Computed values

Compound & Symmetry & System & Theory & Remark & Result & experimental value \\
\hline
intermetallic BaCa$_{6}$Mg$_{2}$ & #123 & point defect V$_{Ca}^{×}$ (site 3 of 3), 36 atoms per supercell, pure elements as reference & r²SCAN & - & formation energy 1.14 eV & - \\
intermetallic CaMgAg$_{2}$Au$_{3}$ & #5 & - & r²SCAN & - & density of states within about 0.4 eV of the Fermi level 0.306 states/eV per atom; energy of mixing from CaMgAg5 and CaMgAu5 in the I-4m2 structure -52.44 meV/atom & - \\
yttrium cobalt telluride (Y$_{3}$CoTe) & #11 & (110) face, 3.5 Å thick layer & PBEsol+DMFT & - & largest lasting moment of a d shell in the paramagnet 0.065 μB; largest instantaneous moment of a d shell 1.410 μB & - \\
lanthanum copper phosphide (LaCu$_{2}$P$_{2}$) & - & (10$\bar{1}$1) surface slab, film thickness ~12 Å, plane indexed on the ordered lattice & GGA-PBEsol & - & density of states within about 0.2 eV of the Fermi level 0.667 states/eV per atom & - \\
strontium metavanadate & #12 & (010) face, 3.6 Å thick layer & HSE & - & electron affinity 4.01 eV & - \\
CdZn$_{4}$S$_{3}$Te$_{2}$ & #44 & - & MACE-MPA-0+D3(BJ) (machine-learned potential) & - & lowest optical phonon at the zone centre (negative if imaginary) 27.36 cm⁻¹ & - \\
intermetallic Ta$_{5}$Mo$_{4}$ & #139 & (110) face, 20.4 Å thick layer & HSE & doubtful: it includes the strain energy of another functional's geometry & surface energy 2.86 J/m² & - \\
CsFe2Se3 & Cmcm & (110) surface, 7.4 Å film & GGA-PBEsol & - & surface energy 0.14 J/m² & - \\
Ti$_{15}$Te$_{10}$Br$_{2}$ & #8 & small pair separation & r²SCAN & - & density of states within about 0.4 eV of the Fermi level 0.757 states/eV per atom; interaction energy of the pair (negative for attraction) 0.013 eV & - \\
intermetallic SrRhBi & #11 & - & optB88-vdW & - & calculated band gap 0.00 eV & - \\
Ca3YZr2N6 & - & (010) film, about 10 Å thick ({11-20} on the underlying hexagonal axes) & GGA-PBEsol & - & work function 3.84 eV & - \\
TaMo5 & P-3m1 & (10-10) surface, 11.6 Å film & r²SCAN+D3(BJ)-ATM+SOC & doubtful: it includes the strain energy of another functional's geometry & surface energy 3.51 J/m² & - \\
double perovskite Sr$_{2}$InSbO$_{6}$ & - & point defect Sr$_{Sb}^{×}$, 40 atoms/cell & HSE & - & calculated widest gap near the Fermi level 2.885 eV; calculated gap between filled and empty levels 0.390 eV; net spin moment of the cell 3 μB; largest spin moment on one atom 0.400 μB & undoped Sr2InSbO6 (P21/c): band gap 4.2 eV (powder, diffuse reflectance) \\
intermetallic BaCa$_{2}$Zn$_{11}$ & #71 & - & vdW-DF-cx & - & formation energy -0.22 eV per atom & - \\
intermetallic Ag$_{3}$Cu$_{4}$ & #166 & (11$\bar{2}$0) face, 6.8 Å thick layer & WC & doubtful: the k-mesh, or the interpolation on it, may be too coarse & work function 4.23 eV & - \\
Ag$_{16}$SiGe & #12 & - & HSE & doubtful & density of states within about 0.4 eV of the Fermi level 0.221 states/eV per atom & - \\
lead tin sulfide (PbSnS$_{2}$) & #12 & point defect V$_{S}^{×}$ (site 4 of 4), 48 atoms/cell & HSE & - & calculated widest gap near the Fermi level 0.280 eV & undoped PbSnS2 (Pnma): optical gap 1.05 eV \\
La$_{2}$Pd$_{2}$Pt$_{2}$AgGa$_{3}$ & #24 & - & HSE & doubtful: it includes the strain energy of another functional's geometry & formation energy -0.92 eV per atom & - \\
stannite Cu$_{2}$HgSiTe$_{4}$ & - & point defect Pb$_{Si}$, 1-in-4 replacement & GGA-PBEsol & - & substitution energy 0.34 eV & - \\
magnesium rhodium tin germanide (Mg$_{4}$Rh$_{2}$SnGe) & #187 & (11$\bar{2}$0) face, 11.0 Å thick layer & HISS & doubtful: it includes the strain energy of another functional's geometry & surface energy 1.18 J/m² & - \\
CaZnIn & Pnma & Si substituting for In, 1 in 8 & HSE & - & density of states within about 0.4 eV of the Fermi level 0.333 states/eV per atom & - \\
trigonal Na$_{3}$InCl$_{6}$ & #163 & point defect S$_{Cl}$, 1-in-24 replacement & r²SCAN & doubtful & calculated widest gap near the Fermi level 2.310 eV & - \\
BaPd2Ge & R-3m & (11-20) surface, 13.1 Å film & GGA-PBEsol & - & surface energy 0.92 J/m² & - \\
BaPt4Si4 & I4/m & - & MACE-MPA-0 (machine-learned potential) & - & formation energy -0.85 eV per atom & - \\
intermetallic MgYCu$_{4}$ & #216 & point defect Au$_{Cu}$, 1-in-16 replacement & r²SCAN+rVV10 & - & substitution energy -0.72 eV & - \\
LaCrS3 & Pnma & (001) surface, 6.5 Å film & optB88-vdW & doubtful: it includes the strain energy of another functional's geometry & surface energy 1.09 J/m² & - \\
Y2ScAlN4 & C2/m & Hf substituting for Y, 1 in 8 & MACE-MPA-0 (machine-learned potential) & - & substitution energy -1.10 eV & - \\
bismuth antimonide (Bi$_{5}$Sb$_{7}$) & #8 & - & PBEsol+D3(BJ) & - & calculated band gap 0.00 eV & - \\
cadmium pyrophosphate & #2 & point defect V$_{P}^{×}$ (site 1 of 2), 44 atoms per supercell, pure elements as reference & r²SCAN+D4 & doubtful: it includes the strain energy of another functional's geometry & formation energy 11.59 eV & - \\
intermetallic Hf$_{3}$Zn$_{2}$ & #123 & (101) face, 12.7 Å thick layer & GGA-PBEsol & - & calculated band gap 0.00 eV & - \\
HfMn4Al & F-43m & neutral Hf vacancy, 24-atom cell & r²SCAN & doubtful & net spin moment of the cell 18.95 μB & - \\
Ti$_{4}$CO & #109 & - & HSE & - & calculated band gap 0.00 eV & - \\